Within DFT-HSE06, Sr(NO₃)₂ (Pa-3) is found to have a C33 of 40.7 GPa, a C44 of 14.8 GPa and a C66 of 14.8 GPa. Experimentally, it has a C44 of 15.9 GPa (cubic, single crystal, 293 K).
Within DFT (LDA), antigorite m = 17 (Mg₄₈Si₃₄O₈₅(OH)₆₂) is found to have a C33 of 181 GPa, a C44 of 68.2 GPa and a C66 of 21.3 GPa.
Within DFT-PBEsol, orthorhombic ZnSb (Pbca) is found to have a C33 of 98.3 GPa, a C44 of 19.8 GPa and a C66 of 34.1 GPa.
jadarite (NaLiHSiB₃O₈) was studied in B3LYP, where its C33 equals 128 GPa, its C44 equals 31.3 GPa and its C66 equals 28.1 GPa.
rock-salt BaS was studied in vdW-DF3-opt2, where its C33 equals 106 GPa, its C44 equals 17.9 GPa and its C66 equals 17.9 GPa.
Within DFT (LDA), α-WB is found to have a C33 of 631 GPa, a C44 of 246 GPa and a C66 of 276 GPa.
ThO2 (Fm-3m) was studied in rev-vdW-DF2, where its C33 equals 358 GPa, its C44 equals 75.3 GPa and its C66 equals 75.3 GPa. Measurements on it find a C44 of 79.48 GPa (fluorite, single crystal, 300 K, time-domain Brillouin scattering).
Within PBE0, pyrochlore Y₂Ti₂O₇ is found to have a C33 of 372 GPa, a C44 of 107 GPa and a C66 of 107 GPa. When it is measured, the C44 is 97.2 GPa (at room temperature, by resonant ultrasound spectroscopy, on a single crystal).
cubic perovskite TlMnCl3 (Pm-3m) was studied in r2SCAN+D4, where its C33 equals 71.0 GPa, its C44 equals 18.9 GPa and its C66 equals 18.9 GPa.
wurtzite CdS (P6₃mc) was studied in rVV10, where its C33 equals 86.0 GPa, its C44 equals 12.9 GPa and its C66 equals 14.3 GPa. Experiment gives it a C33 of 93.8 GPa (hexagonal, single crystal, constant electric field), a C44 of 15.04 GPa (hexagonal, single crystal, constant electric field) and a C66 of 16.3 GPa (300 K).
Within HSE06+D3, rock-salt ZrC is found to have a C33 of 546 GPa, a C44 of 179 GPa and a C66 of 179 GPa. When ZrC (Fm-3m) is measured, the C44 is 159.3 GPa (single crystal, 298 K, carbon-deficient, ZrC0.89 to ZrC0.94).
Within revPBE, beta-AgI (P63mc) is found to have a C33 of 33.4 GPa, a C44 of 5.2 GPa and a C66 of 5.7 GPa. Experimentally, AgI (P63mc) has a C33 of 35.4 GPa (wurtzite, 298 K), a C44 of 3.73 GPa (295 K) and a C66 of 3.99 GPa (wurtzite, 298 K).
Within rev-vdW-DF2, alpha-B₆O is found to have a C33 of 460 GPa, a C44 of 176 GPa and a C66 of 230 GPa.
NiO (Fm-3m) was studied in revPBE, where its C33 equals 310 GPa, its C44 equals 58.5 GPa and its C66 equals 58.5 GPa. Experiment gives it a C44 of 105 GPa.
Ti₂CS (P6₃/mmc) was studied in MS2, where its C33 equals 382 GPa, its C44 equals 172 GPa and its C66 equals 127 GPa.
Within B3LYP, NaCl-type YSb is found to have a C33 of 135 GPa, a C44 of 31.5 GPa and a C66 of 31.5 GPa.